Computed values

Th3Ni3Sb4 (R3m, #160) | HSE06 hybrid DFT | computed minimum direct band gap: 0.70 eV | computed fundamental gap including spin–orbit effects: 0.12 eV
ScHf7N10 (Pm, #6) | r2SCAN meta-GGA | volume per atom: 12.8 Å^3/atom
Fe8AuAl (R3m, #160), (0001) facet | r2SCAN meta-GGA | F adsorption energy (r2SCAN): -1.38 eV
Ag2MnTeO6 (P-31c) | r2SCAN+U (remark: the magnetic order is undecided) | largest site-resolved magnetic moment: 2.66 μ_B | magnetization: 0.00 T | magnetic energy difference ΔE = E_other − EFM (lowest-energy other order): 0.0 meV per magnetic atom
BaTiP2 (P4/nmm, #129) | r2SCAN meta-GGA | G: 20 GPa | Young's modulus E: 53 GPa
titanyl sulfate (TiO(SO4)) (Pnma, #62) | r2SCAN meta-GGA | E_f: -2.20 eV atom⁻¹; vs experimental value: TiO(SO4) (phase not stated): formation enthalpy = -1637 kJ/mol, or -2.4238 eV/atom (298 K)
LaNbC2 (Pnma, #62) | r2SCAN meta-GGA | theoretical density: 6.73 g cm⁻³ | energy relative to competing phases: 99 meV atom⁻¹ | atomisation energy per atom: 6.77 eV atom⁻¹ | density of states at the Fermi level: 0.17 per eV per atom
BaCd18Zn17Se36 (I-4, #82) | HSEsol | magnetic moment per atom: 0.00 μB/atom
Ga2AlS4 (R-3m, #166), (0001) facet | r2SCAN+rVV10 | ionisation potential from a semi-local functional: 7.62 eV | semilocal EA: 5.65 eV
Ba5Nb2O9(O2) (Cmcm) | derived from HSE06, and from the study of self-trapping (r2SCAN, with the carrier's self-interaction removed) | computed bandgap minus the depth of the self-trapped hole (STH) level: 1.96 eV
Zr3Ni3InSb2 (Imm2, #44) | DFT-LDA | magnetic moment per atom: 0.00 μB/atom
BaYSc4Te8 (P2/m, #10) | r2SCAN meta-GGA | theoretical density: 5.11 g cm⁻³ | energy relative to competing phases: 37 meV atom⁻¹ | atomisation energy per atom: 4.45 eV atom⁻¹ | density of states at the Fermi level: 0.25 per eV per atom
Ti6Fe5In2 (R-3m, #166) | r2SCAN meta-GGA | magnetic moment per atom: 0.27 μB/atom
Sc6Ni15Si7 (R3m, #160), temperature: 1000 | PET-OMat, by classical dynamics at 300 K | αL(300 K) from MD with a universal MLIP: 13.0 ppm/K
PbO2 (P-3m1) | r2SCAN meta-GGA | volume per atom: 15.2 Å^3/atom; vs experimental value: PbO2 (P42/mnm): volume = 13.88 Å³/atom (diffraction)
Cr2IrNb3O12 (I41md) | r2SCAN+U | magnetic moment per atom: 0.00 μB/atom